tetragonal FeTa4P (P4/mcc, No. 124), niobium incorporated on the tantalum sublattice, 1/16 substitution by DFT-LDA → near-Fermi-level density of states (DOS, window half-width ≈ 0.4 eV) 0.864 states/eV per atom
hexagonal ZrY2Mg6(10-10) surface (P6/mmm, No. 191), d_slab = 7.7 Å by r²SCAN → near-Fermi-level density of states (DOS, window half-width ≈ 0.2 eV) 1.120 states/eV per atom
tetragonal ordered Ga0.25Al0.75N (P-4m2, No. 115), neutral vacancy on the aluminum sublattice (site 1 of 2), 32 atoms per supercell by TM (remark: doubtful: the moment doesn't fit the electron count, so bands are partly filled on this k-mesh) → calculated widest DOS gap near the Fermi level EF 2.195 eV, calculated E_gap (HOMO-LUMO) 0.000 eV; vs measured: Ga0.25Al0.75N (alloy, wurtzite, P63mc): band gap 5.25 eV (film, 300 K, deep-UV photoluminescence)
monoclinic GeSi2O6 (C2/c, No. 15), gallium incorporated on the germanium sublattice, 1/4 substitution by GGA-PBEsol → substitution energy 2.08 eV
tetragonal AuPt2(100) surface (I4/mmm, No. 139), d_slab = 8.4 Å by GGA-PBEsol → near-Fermi-level density of states (DOS, window half-width ≈ 0.2 eV) 1.302 states/eV per atom
Ca2Pd2Bi (C2/c), (010) surface, 8.5 Å film by HSE → vacuum work function 3.49 eV
Ag6Cu (R-3) by r²SCAN+rVV10 → enthalpy of formation 0.06 eV per atom
tetragonal TiKF2Cl2 (P4/mmm, No. 123) by r²SCAN → cell length a 3.912 Å, lattice parameter c 8.255 Å
monoclinic PdCaF5 (C2/c, No. 15), oxygen incorporated on the fluorine sublattice (site 1 of 3), 10% O doping by HISS (remark: doubtful) → calculated widest DOS gap near the Fermi level EF 3.035 eV
tetragonal BeMgSi2P4 (I-4, No. 82), gallium incorporated on the silicon sublattice (site 1 of 2), 1/10 substitution by r²SCAN → calculated E_gap (HOMO-LUMO) 0.000 eV
monoclinic In2Au3Pd4(100) surface (C2/m, No. 12), d_slab = 8.3 Å by GGA-PBEsol → vacuum work function 4.72 eV
YGe (I41/amd) by MVS → near-Fermi-level density of states (DOS, window half-width ≈ 0.2 eV) 0.645 states/eV per atom
rhombohedral calcium hafnate(11-20) surface (R-3, No. 148), d_slab = 11.0 Å by AM05 → VBM depth below vacuum 5.77 eV
cubic tungsten dinitride (Fd-3m, No. 227), selenium incorporated on the nitrogen sublattice, 1/16 substitution by r²SCAN → calculated widest DOS gap near the Fermi level EF 1.091 eV, calculated E_gap (HOMO-LUMO) 0.000 eV
cubic NiRuY2(110) surface (Fm-3m, No. 225), d_slab = 9.5 Å by HSE (remark: doubtful: it includes the strain energy of another functional's geometry) → surface energy 1.43 J m-2
tetragonal Pd4SrSi2 (P42/mnm, No. 136), neutral palladium interstitial, 28-atom supercell, referenced to the pure elements by r²SCAN+rVV10 (remark: doubtful: it includes the strain energy of another functional's geometry) → energy of formation 2.35 eV
Mn4PSbAs2 (Cm) by PBEsol+DMFT → largest local d moment surviving at long times in the paramagnet 1.756 Bohr magnetons, maximum short-time (τ = 0) d-shell moment 2.484 Bohr magnetons
NiZn2Al6 (P-62m), (10-10) surface, 17.9 Å film by r²SCAN (remark: doubtful: the k-mesh, or the interpolation on it, may be too coarse) → near-Fermi-level density of states (DOS, window half-width ≈ 0.2 eV) 0.286 states/eV per atom
hexagonal Ti5Mg(11-20) surface (P-6m2, No. 187), d_slab = 7.3 Å by DFT-LDA (remark: doubtful: it includes the strain energy of another functional's geometry) → surface energy 1.84 J m-2
hexagonal Ir3Mo (P63/mmc, No. 194), lutetium incorporated on the molybdenum sublattice, 1/6 substitution by HSE → near-Fermi-level density of states (DOS, window half-width ≈ 0.4 eV) 0.413 states/eV per atom
tetragonal AlCo2Ta2 (P4/mbm, No. 127) by SevenNet-0 (machine-learned potential) → enthalpy of formation -0.34 eV per atom
MgHfPtZn (F-43m) by r²SCAN → near-Fermi-level density of states (DOS, window half-width ≈ 0.2 eV) 0.426 states/eV per atom, Fermi velocity averaged over the Fermi surface 4.558 10⁵ m/s
monoclinic NaO2Br(010) surface (P21/c, No. 14), d_slab = 5.7 Å by HISS → calculated band gap Eg 4.51 eV
cubic BaZrO3 (Pm-3m) by DD-PBE0 → calculated widest DOS gap near the Fermi level EF 5.190 eV, calculated E_gap (HOMO-LUMO) 5.190 eV; vs measured: band gap 5.0 eV (perovskite, powder, optical spectroscopy)